[MS0] Sn2Ge6Se7Te (Pm), neutral germanium-on-tin antisite (site 1 of 2), 32-atom supercell, elemental reference states (remark: doubtful: it includes the strain energy of another functional's geometry): formation enthalpy = 0.39 eV
[r2SCAN] InAl3P2Sb2 (R3m): volume = 26.1 Å³/atom
[PBEsol] Ti12AlCd3P2 (P-6): E_f = -0.39 eV atom⁻¹
[r2SCAN+rVV10] Mg3Cd2ZnTe6 (P-4m2), substitutional bismuth impurity at the tellurium site (site 2 of 3), 1 in every 24 substituted (remark: doubtful: it includes the strain energy of another functional's geometry): energy of substitution = 2.37 eV
[BEEF-vdW] Ba2Nb5O9 (P4/mmm), Ra substituting for Ba, 1 in 4: DOS near EF (about ±0.4 eV) = 0.201 states/eV per atom
[sX-LDA] MgHgZn3Te5 (Cm), neutral magnesium-on-zinc antisite (site 2 of 3), supercell of 30 atoms: calculated maximum bandgap in the neighbourhood of the Fermi energy = 1.194 eV, calculated highest occupied to lowest unoccupied eigenvalue gap = 1.194 eV
[HSE06] In2Al3N5 (C2): calculated min. direct gap = 3.017 eV
[r2SCAN] In2AlSb3 (Pmmn), (100) surface, 12.5 Å film: DOS near EF (about ±0.2 eV) = 0.377 states/eV per atom
[r2SCAN] SiGe7N16 (R-3): volume = 8.4 Å³/atom
[rVV10] Hf2ZrS4Se2 (Cm), 2D form, 1-layer: ionization potential (IP) = 6.07 eV
[DD-r2SCANH] Cs2Ca2PAs (P4mm): calculated maximum bandgap in the neighbourhood of the Fermi energy = 2.883 eV, calculated highest occupied to lowest unoccupied eigenvalue gap = 2.883 eV
[BEEF-vdW] Sr2Pd3CuSb4 (P-4m2), substitutional bismuth impurity at the antimony site (site 3 of 3), 1 in every 16 substituted: DOS near EF (about ±0.4 eV) = 0.399 states/eV per atom
[HSE06] Y5SnS4 (I4/m), (110) facet, 12.5-Å-thick slab: calculated band-gap energy = 0.00 eV
[PET-MAD-S 1.6 (machine-learned potential)] Lu2TlF7 (Cmmm), (100) facet, 3.4-Å-thick slab: surface energy σ = 0.54 J/m2
[r2SCAN] CeIrAlH2 (P63/mmc), neutral carbon in an interstitial position, 30-atom supercell, elemental reference states (remark: doubtful: it includes the strain energy of another functional's geometry): formation enthalpy = 1.93 eV
[LDA] Pb5S3Te2 (R-3m), (010) facet, 8.7-Å-thick slab: electron affinity = 3.85 eV
[PBEsol] PdSeI2 (P-1), (010) facet, 19.0-Å-thick slab: work function Φ = 5.63 eV
[r2SCAN] Hf2ZrIrN (Cmcm), (110) surface, 6.2 Å film (remark: doubtful): DOS near EF (about ±0.2 eV) = 0.429 states/eV per atom
[r2SCAN] Ru2Cu7Al3 (P3m1): DOS near EF (about ±0.4 eV) = 0.461 states/eV per atom
[PBEsol] Rb2AuCuTe2, thin film exposing the (100) face, ≈8-Å-thick layer with the outermost Rb substituted by Cs, indices in the ordered crystal's lattice basis (remark: doubtful): spectral absorptance of the suspended film at a wavelength of 589 nm = 3.408 %
[PBEsol] Ca2Zn4Al3Sn (C222) (remark: doubtful: it relaxed to a cell whose proportions differ from the given one's by over 8%): DOS near EF (about ±0.4 eV) = 0.268 states/eV per atom, shear modulus (VRH average) = 45.19 GPa, isotropic Young's modulus in the Voigt–Reuss–Hill (VRH) scheme = 110.5 GPa, highest Γ-point phonon frequency of the simulation cell = 289.5 1/cm, mixing enthalpy with respect to I4/mmm CaZn2Al2 and I4/mmm CaZn2Sn2 = -5.886 meV/atom, Poisson's ratio (Voigt–Reuss–Hill average) = 0.222
[r2SCAN] Ti2N (P-31m): volume = 12.2 Å³/atom [experimental value: Ti2N (I41/amd): volume 12.58 Å³/atom (diffraction)]
[PBEsol] Sc3S4 (P-1), Cl substituting for S (4-fold site), 1 in 16: DOS near EF (about ±0.4 eV) = 0.327 states/eV per atom
[HSEsol] NaZnAsO4 (I-4): calculated band-gap energy = 4.80 eV
[PBEsol] Ba3Cu2Fe2O5Se2 (Fmmm) (remark: not the ground state; doubtful: it relaxed to a cell whose proportions differ from the given one's by over 8%): DOS near EF (about ±0.4 eV) = 0.391 states/eV per atom, near-EF spin polarization = -22.09 %, largest atomic spin magnetic moment = 3.128 μ_B
[r2SCAN] TaNbWMo3 (P21/m): DOS near EF (about ±0.4 eV) = 0.496 states/eV per atom
[HSE06] C15 NbCr2 (Fd-3m): volume = 13.5 Å³/atom [experimental value: volume 14.13 Å³/atom (diffraction)]
[r2SCAN+D3(BJ)] HgIrCl6 (C2), sheet, 1 layer: near-EF spin polarization = -92.76 %, largest atomic spin magnetic moment = 0.591 μ_B
[PBEsol] TiMn2Al (Fm-3m), (110) facet, 10.4-Å-thick slab (remark: doubtful): surface energy σ = 2.56 J/m2
[HSE06] NbSi2C3 (Cm), substitutional nitrogen impurity at the carbon site (next to 2 Nb and 2 Si), 1 in every 15 substituted: DOS near EF (about ±0.4 eV) = 0.163 states/eV per atom
[DD-RSH-CAM+SOC] Mg2GeO4 (R-3): calculated band-gap energy = 7.90 eV [experimental value: Mg2GeO4 (spinel, Fd-3m): optical gap 5.1 eV (film, spectroscopic ellipsometry)]
[HISS+SOC] K2HgSeTe (P21/m): calculated band-gap energy = 1.75 eV